| Crystal | Symmetry | System | experiment | Method | Remark | Computed band gap [eV] |
|---|---|---|---|---|---|---|
| tetragonal Cu2GaAlS4 | I-4 | (001) biaxial strain, ε∥ = +2.25%, ε⊥ = 0 | - | mBJ | - | 1.5 |
| Pb2ZrTiO6 | Pmm2 | at 15 GPa | - | HSEsol | doubtful: the result may have an error that comes from the set-up or the analysis | 3.4 |
| monoclinic SnPbSi4Ge6 | Pm | biaxially strained by -3% in the (010) plane | - | PBE | - | 0.0 |
| rhombohedral SrMgOS | R3m | under 16 GPa | - | HSE06@PBE | - | 3.6 |
| trigonal HgZn3S4 | P3m1 | - | - | PBE0@PBE | - | 2.7 |
| rhombohedral InGaAl2Se6 | R3 | +2% [11-20] uniaxial strain | - | GW (G0W0@PBEsol) | doubtful: the step to a band edge, which was taken from another method's bands, may not hold here | 0.7 |
| orthorhombic ZrGe3O8 | C222 | (100) biaxial strain, ε∥ = -3%, ε⊥ = 0 | - | PBE | - | 3.1 |
| orthorhombic ScAlNb2O8 | C222 | biaxially strained by +3.6% in the (010) plane | - | optB88-vdW | - | 1.8 |
| tetragonal BaTiO3 | P4mm | - | band gap 3.2 eV | GW (G0W0@PBE) | - | 3.3 |
| cubic MgO | Fm-3m | (001) biaxial strain, ε∥ = +3%, ε⊥ = 0 | unstrained MgO (rock-salt, Fm-3m): band gap 7.8 eV (approximate) | GW (G0W0@PBE) | - | 6.5 |
| cubic CdZn3S4 | P-43m | - | Cd0.25Zn0.75S (alloy, P63mc): band gap 3.2 eV (film, optical absorption) | HSE06@PBE | - | 2.9 |
| cubic Sr2HfGeO6 | Fm-3m | - | - | WC | - | 4.1 |
| CuGaW2O8 | P2 | +1.5% biaxial strain in the (100) plane | - | PBEsol0 | - | 2.1 |
| Si3C5 | - | isolated sheet, both in-plane lattice constants changed by +1.6% | - | HSE06@PBE | - | 1.7 |
| ZrSi4GeN8 | I-4 | +0.8% biaxial strain in the (001) plane | - | PBE | - | 2.2 |
| hexagonal MoSSe | P-6m2 | +2% [11-20] uniaxial strain | MoSSe (P3m1): optical gap 1.78 eV (film, 1 layer, 0 K, photoluminescence of the neutral exciton) | rev-vdW-DF2 | - | 0.5 |